Computed values

When the (110) surface of HfGeTe4 (space group Cmc21) (11.5 Å film) is calculated with vdW-DF-cx, the CBM depth below vacuum is 4.25 eV. We ran GGA-PBEsol on a (11-20) slab of barium calcium sulfide BaCa2S3 (space group P-3m1, trigonal) (6.2 Å thick film) and found that its CBM depth below vacuum is 2.44 eV. Experiment gives WS2 (R3m) an electron affinity of 3.62 eV (film, 1 layer, inverse photoemission with UPS). We ran GGA-PBEsol on a sheet of WS2 (space group P63/mmc) (3 layers) and found that its CBM depth below vacuum is 4.05 eV. We ran revPBE on the (110) surface of HfSiO4 (space group I41/amd) (9.3 Å film) and found that its CBM depth below vacuum is 3.02 eV. We ran rev-vdW-DF2 on a two-dimensional crystal of GeS3Sn (space group P21/c, monoclinic) (thickness 1 layer) and found that its CBM depth below vacuum is 4.03 eV. We ran GGA-PBE on a two-dimensional crystal of hafnium titanium tin sulfide Hf2TiSnS8 (space group Pm, monoclinic) (2-layer) (remark: doubtful) and found that its CBM depth below vacuum is 6.07 eV. We ran PW91 on a (100) slab of indium gallium phosphide In2GaP3 (space group Imm2, orthorhombic) (4.0 Å thick film) and found that its CBM depth below vacuum is 3.53 eV. Experimentally, ZrO2 (phase not stated) has an electron affinity of 2.4 eV. When a (100) slab of polar orthorhombic zirconium dioxide (8.0 Å thick film) is calculated with GGA-PBE, the CBM depth below vacuum is 3.40 eV.